Calculated properties

r2SCAN+rVV10 run on silicon phosphide [R3m] finished: V/N = 20 A^3/atom [experimental value: SiP (Cmc21): volume = 20.64 Å³/atom (293 K, diffraction)]
HISS run on ScTiZn [P4/nmm] finished: V/N = 18 A^3/atom
SCAN+rVV10 run on barium hafnium sulfide [R-3c] finished: V/N = 24 A^3/atom
WC run on Cs3La2ScS6 [Cm] finished: V/N = 29 A^3/atom
r2SCAN run on In6AlAs7 [I-4m2] finished: V/N = 28 A^3/atom
PET-OMAD-S (machine-learned potential) run on ZnIr2Te4 [Fd-3m] finished: V/N = 25 A^3/atom
PBEsol run on PtCaSiGe2 [I4mm], (110) biaxial strain, ε = +1.2% finished: V/N = 19 A^3/atom
r2SCAN run on NiFeTiSi2 [I-4m2] finished: V/N = 13 A^3/atom
r2SCAN+D3(BJ) run on Hf2S3Se [P-3m1] finished: V/N = 23 A^3/atom
PBEsol run on Ca2SbBr [P4/mmm] finished: V/N = 30 A^3/atom
r2SCANh+SOC run on AlHg2CuS4 [I-42m] finished: V/N = 22 A^3/atom
r2SCAN+rVV10 run on PbSn2GeSe2Te2 [Pm], (001) biaxial strain, ε = +1.6% finished: V/N = 30 A^3/atom
PBEsol run on AlNaS2 [C2/c] finished: V/N = 21 A^3/atom
HSE06 run on tantalum pentoxide [Cmmm], P2/m before relaxation finished: V/N = 14 A^3/atom [experimental value: Ta2O5 (Pmmm): volume = 12.73 Å³/atom (diffraction)]
r2SCAN run on Ti3HfN4 [Pmmm] finished: V/N = 10 A^3/atom
r2SCAN run on CaMgSi3 [Pmn21] finished: V/N = 23 A^3/atom
WC run on AlTl2LiF6 [Fm-3m] finished: V/N = 13 A^3/atom
r2SCAN run on ZnHgMg2Se4 [P3m1] finished: V/N = 26 A^3/atom
PBEsol run on Hf3Al2B4 [R32], +0.8% uniaxial strain along [1-100] finished: V/N = 12 A^3/atom
HSE06 run on BaMnSb [P4/nmm] (remark: not the ground state) finished: V/N = 31 A^3/atom
OFR2 run on AuWTi [P-3m1] finished: V/N = 16 A^3/atom
r2SCAN run on NiCu2 [P-3m1], +2.25% uniaxial strain along [11-20] finished: V/N = 11 A^3/atom
PBEsol run on orthorhombic perovskite MgTiO3 [Pnma] finished: V/N = 10 A^3/atom [experimental value: MgTiO3 (R-3): volume = 10.25 Å³/atom (diffraction)]
PBEsol run on Hf2PbSrO6 [Imm2] finished: V/N = 14 A^3/atom